First-principles data

Compound, Symmetry, Case, Functional, Remark, Volume [Å³ per atom], experiment
Sc3NiSi3, C2/m, -4.5% biaxial strain in the (001) plane, MACE-MPA-0 (machine-learned potential), -, 15.8, -
Sb₄Ga₃AlN₈, "P3m1, trigonal", -, PET-OMat-S (machine-learned potential), -, 16.2, -
rock-salt carborundum, "Fm-3m, cubic", -, r²SCAN, -, 8.2, SiC (R3m): volume 10.33 Å³/atom (diffraction)
SnGeBi4Te8, C2/m, -2.25% biaxial strain in the (001) plane, GGA-PBE, -, 32.1, -
B2 MgAg, Pm-3m, +1.5% uniaxial strain along [110], PET-OMAD-S (machine-learned potential), -, 17.7, unstrained MgAg (Pm-3m): volume 18.16 Å³/atom (diffraction)
cubic double perovskite Ba₂CaOsO₆, -, -, PET-OMat-S (machine-learned potential), not the ground state, 15.1, volume 14.60 Å³/atom (diffraction)
Rb₂PtSi₂, "P-3m1, trigonal", -, PET-MAD-S 1.6 (machine-learned potential), -, 41.3, -
Mn₂GaAlPb₂, "P4mm, tetragonal", -, GGA-PBEsol, -, 18.3, -
Mg₁₀TlGa, "C2, monoclinic", -1.5% equibiaxial strain in (001), GGA-PBE, -, 22.1, -
CaCd₂Sb₂, "P-3m1, trigonal", -, PET-OMAD-S (machine-learned potential), -, 27.8, volume 28.44 Å³/atom (diffraction)
WZ gallium(III) arsenide, -, -, PET-MAD-S 1.6 (machine-learned potential), -, 22.8, GaAs (F-43m): volume 22.59 Å³/atom (diffraction)
CdZn₃S₄, "P3m1, trigonal", +1.6% axial strain in the [0001] direction, GGA-PBE, -, 21.7, -